Within DFT (r2SCAN), Si2O(BO3)2 in P321 is found to have a formation energy per atom of -2.77 eV per atom. cubic MoBe<sub>3</sub>N<sub>4</sub> in No. 215 was studied in DFT (r2SCAN), where its density equals 4.20 g cm⁻³ and its crystal binding energy relative to isolated atoms equals 5.42 eV per atom. Within DFT (r2SCAN), a (101)-oriented surface of tetragonal RhCoFe<sub>2</sub> in No. 123 is found to have a surface formation energy of 2.53 J/m². Within r2SCAN+U, orthorhombic NiBi<sub>2</sub>O<sub>6</sub> in No. 60 is found to have a bulk modulus K of 136 GPa. Within hybrid DFT (HSE06), TmBiO3 in C2/c (remark: 4f levels left out) is found to have a theoretical energy band gap of 4.25 eV. A (20-1)-oriented surface of monoclinic CuLaO<sub>3</sub> in No. 15 was studied in r2SCAN+U, where its surface formation energy equals 0.76 J/m². KHg2 in Imma was studied in phonons alone in r2SCAN, at 300 K, where its electron mean free path λ at 300 K (r2SCAN) equals 3.7 nm. The (010) surface of CuAlSi2As4 in Pc was studied in DFT (r2SCAN), where its surface formation energy equals 0.67 J/m². Within DFT (r2SCAN), orthorhombic RhAc<sub>2</sub>PrO<sub>7</sub> in No. 63 (remark: 4f levels left out) is found to have a theoretical E<sub>P</sub> at the smallest direct gap of 0.01 eV. Within r2SCAN+rVV10, hexagonal ZrRaSe<sub>3</sub> in No. 194 is found to have a volume per atom of 29.1 Å3/atom. Within r2SCAN+DMFT at 600 K with no U on the anions, rhombohedral Rh<sub>3</sub>AlCo<sub>2</sub>S<sub>8</sub> in No. 160 is found to have a conductivity spectral weight from 0 to 0.5 eV in DMFT, normalised to its band-theory value of 28 %, a visible light transmittance of a 10 nm metal film (DMFT) of 33 %, an α<sub>sol</sub> (flat metal surface, DMFT) of 60 %, an α(633 nm) from DMFT of 33.2 per μm, a reflectivity at 633 nm (DMFT) of 40 % and a paramagnetic-phase gap from DMFT optics of 0.0 eV. Within DFT (r2SCAN), Na2BiSbS4 in P21/m is found to have a theoretical energy band gap of 1.58 eV. Within r2SCAN+rVV10, cubic InTe<sub>3</sub> in No. 229 is found to have an intraband plasma frequency for a-axis polarisation of 7.36 eV, an ω<sub>p</sub> (E ∥ b) of 7.36 eV, a Drude plasma frequency for E ∥ c of 7.36 eV and a maximum plasma frequency over all directions of 7.36 eV. Within hybrid DFT (HSE06), rhombohedral PbZrO<sub>3</sub> (PZO) in No. 160 is found to have a volume per atom of 14.7 Å3/atom. As measured, PbZrO3 (Pbam) has a volume of 14.25 Å³/atom (300 K, diffraction). Within DFT (r2SCAN), La2BiO2 in I4/mmm is found to have a lowest principal plasma energy of 0.16 eV, an E<sub>p</sub>,mid/E<sub>p</sub>,max of the three principal plasma energies of 1, a solar absorptance α<sub>s</sub> (flat surface) of 52 %, a daylight transmittance at a film thickness of 10 nm of 92 %, a localized surface plasmon resonance quality factor −ε<sub>1</sub>/ε<sub>2</sub> at 633 nm of 0.00 and a spectral reflectance at 633 nm of 41 %. Within DFT (r2SCAN), trigonal SbTe<sub>2</sub> in No. 164 is found to have a root-mean-square band velocity at E<sub>F</sub> of 10.59 10⁵ m/s, an intraband plasma frequency for a-axis polarisation of 6.92 eV, an ω<sub>p</sub> (E ∥ b) of 6.92 eV and a Drude plasma frequency for E ∥ c of 8.09 eV.